Calculated properties

- MgAl2GeN4 (Pmn21), temperature: 300: Boltzmann equation in PET-MAD, on a structure that the potential relaxed and DFT didn't κC/(κP + κC) at room temperature (phonon BTE, ML potential) 0.00 %, relative weight of the four-phonon channel in the scattering of phonons that carry heat, from MLIP-based Boltzmann transport at room temperature 2.0 %, κ-weighted median phonon MFP (MLIP, BTE, 300 K) 324.9 nm, κph(300 K) along a from Boltzmann transport with a machine-learned force field 87.65 W/(m·K), κL along b at room temperature (BTE, MLIP) 83.90 W/(m·K), κL,c(300 K) from MLIP + phonon BTE 85.51 W/(m·K)
- Li2Mg2W2O9 (P-3c1), temperature: 300: Boltzmann equation in PET-MAD, on a structure that the potential relaxed and DFT didn't κC/(κP + κC) at room temperature (phonon BTE, ML potential) 16.69 %, relative weight of the four-phonon channel in the scattering of phonons that carry heat, from MLIP-based Boltzmann transport at room temperature 8.3 %, κ-weighted median phonon MFP (MLIP, BTE, 300 K) 12.3 nm, κph(300 K) along a from Boltzmann transport with a machine-learned force field 3.22 W/(m·K), κL along b at room temperature (BTE, MLIP) 3.22 W/(m·K), κL,c(300 K) from MLIP + phonon BTE 2.44 W/(m·K)
- alumotantite (AlTaO₄), temperature: 300: Boltzmann equation in PET-MAD, on a structure that the potential relaxed and DFT didn't κC/(κP + κC) at room temperature (phonon BTE, ML potential) 6.07 %, relative weight of the four-phonon channel in the scattering of phonons that carry heat, from MLIP-based Boltzmann transport at room temperature 3.7 %, κ-weighted median phonon MFP (MLIP, BTE, 300 K) 41.5 nm, κph(300 K) along a from Boltzmann transport with a machine-learned force field 13.88 W/(m·K), κL along b at room temperature (BTE, MLIP) 7.40 W/(m·K), κL,c(300 K) from MLIP + phonon BTE 11.89 W/(m·K) [observed: AlTaO4 (C2/m): thermal conductivity = 3.9 W/(m K) (polycrystal, 94.5% dense, 298 K, laser flash with DSC heat capacity)]
- pirquitasite (Ag₂ZnSnS₄) (I4̄, #82), temperature: 300, grain: 20: Boltzmann equation in PET-MAD, on a structure that the potential relaxed and DFT didn't κC/(κP + κC) at room temperature (phonon BTE, ML potential) 16.33 %, relative weight of the four-phonon channel in the scattering of phonons that carry heat, from MLIP-based Boltzmann transport at room temperature 32.0 %, κ-weighted median phonon MFP (MLIP, BTE, 300 K) 8.1 nm, κph(300 K) along a from Boltzmann transport with a machine-learned force field 0.73 W/(m·K), κL along b at room temperature (BTE, MLIP) 0.73 W/(m·K), κL,c(300 K) from MLIP + phonon BTE 0.65 W/(m·K)
- CuBS₂ (I4̄2d, #122), temperature: 300: Boltzmann equation in PET-MAD, on a structure that the potential relaxed and DFT didn't κC/(κP + κC) at room temperature (phonon BTE, ML potential) 2.47 %, relative weight of the four-phonon channel in the scattering of phonons that carry heat, from MLIP-based Boltzmann transport at room temperature 11.9 %, κ-weighted median phonon MFP (MLIP, BTE, 300 K) 162.5 nm, κph(300 K) along a from Boltzmann transport with a machine-learned force field 9.68 W/(m·K), κL along b at room temperature (BTE, MLIP) 9.68 W/(m·K), κL,c(300 K) from MLIP + phonon BTE 11.38 W/(m·K)
- Mg₃WO₆ (R3̄, #148), temperature: 300: Boltzmann equation in PET-OMat, on a structure that the potential relaxed and DFT didn't κC/(κP + κC) at room temperature (phonon BTE, ML potential) 21.76 %, relative weight of the four-phonon channel in the scattering of phonons that carry heat, from MLIP-based Boltzmann transport at room temperature 6.7 %, κ-weighted median phonon MFP (MLIP, BTE, 300 K) 17.6 nm, κph(300 K) along a from Boltzmann transport with a machine-learned force field 3.34 W/(m·K), κL along b at room temperature (BTE, MLIP) 3.34 W/(m·K), κL,c(300 K) from MLIP + phonon BTE 3.19 W/(m·K)
- CaCdSn2As4 (I-4), temperature: 300: Boltzmann equation in PET-MAD, on a structure that the potential relaxed and DFT didn't κC/(κP + κC) at room temperature (phonon BTE, ML potential) 8.15 %, relative weight of the four-phonon channel in the scattering of phonons that carry heat, from MLIP-based Boltzmann transport at room temperature 11.2 %, κ-weighted median phonon MFP (MLIP, BTE, 300 K) 13.9 nm, κph(300 K) along a from Boltzmann transport with a machine-learned force field 1.59 W/(m·K), κL along b at room temperature (BTE, MLIP) 1.59 W/(m·K), κL,c(300 K) from MLIP + phonon BTE 1.35 W/(m·K)
- defect chalcopyrite ZnGa₂Te₄, temperature: 300: Boltzmann equation in PET-MAD, on a structure that the potential relaxed and DFT didn't κC/(κP + κC) at room temperature (phonon BTE, ML potential) 0.68 %, relative weight of the four-phonon channel in the scattering of phonons that carry heat, from MLIP-based Boltzmann transport at room temperature 7.5 %, κ-weighted median phonon MFP (MLIP, BTE, 300 K) 100.1 nm, κph(300 K) along a from Boltzmann transport with a machine-learned force field 5.77 W/(m·K), κL along b at room temperature (BTE, MLIP) 5.77 W/(m·K), κL,c(300 K) from MLIP + phonon BTE 6.82 W/(m·K)